hexagonal PdIrV (space group P6₃/mmc) by r2SCAN => density 13.78 g/cm³, mean distance to the nearest neighbour 2.533 Å, lattice constant a 4.254 Å, lattice constant c 5.375 Å, mean distance from the Pd site to its 11 nearest neighbours 2.686 Å
orthorhombic ScCa₂C₃ (space group Immm) by optB86b-vdW => density of states within about 0.2 eV of the Fermi level 0.345 states/eV per atom
montroydite (HgO) (space group Pnma), +2% biaxial strain in the (001) plane, other dimensions held by HSE06+D3 (remark: doubtful: two programs disagree under rVV10) => energy relative to the unstrained cell 3.301 meV/atom
monoclinic TiSiC₂ (space group Cm) by PET-OMAD-S (machine-learned potential) => shear modulus (Hill average) 69.37 GPa, Young's modulus (Hill average) 184.8 GPa, Poisson's ratio (Hill average) 0.332, longitudinal speed of sound in a polycrystal 8.800 km/s, transverse speed of sound in a polycrystal 4.412 km/s, elastic Debye temperature 650.0 K
Y3AuNiCuAl3 (space group P-6) by MS0 => density of states within about 0.2 eV of the Fermi level 0.679 states/eV per atom
PtCd5 (space group P-62m), on the lattice of PtAg5 by PBEsol => resistivity times mean free path, ρλ (along c) 9.449 10⁻¹⁶ Ω m²
antifluorite K₂O by r2SCAN => volume 21.6 Å³/atom; vs lab value: volume 22.22 Å³/atom (diffraction)
rhombohedral SrB₂HfO₆ (space group R-3c) by LDA => calculated smallest direct gap 5.142 eV
tetragonal Ga₂Te₅ (space group I4/m), -2.4% biaxial strain in the (001) plane by HSE06 => calculated band gap 1.48 eV; vs lab value: Ga2Te5 (I4/m): smallest direct gap 1.36 eV (film, optical absorption corrected for scattering)
rhombohedral NiB₄ (space group R-3m), +2% biaxial strain in the (0001) plane, other dimensions held by HSE06 (remark: without LO-TO splitting) => top optical phonon 959 cm-1
orthorhombic AlGa₂InSb₄ (space group Amm2) by r2SCAN+D4 (remark: doubtful) => mean electron mass 0.04 m_e
tetragonal Al₂In₂SbAs₃ (space group P-4m2) by LDA (remark: without LO-TO splitting) => top optical phonon 354 cm-1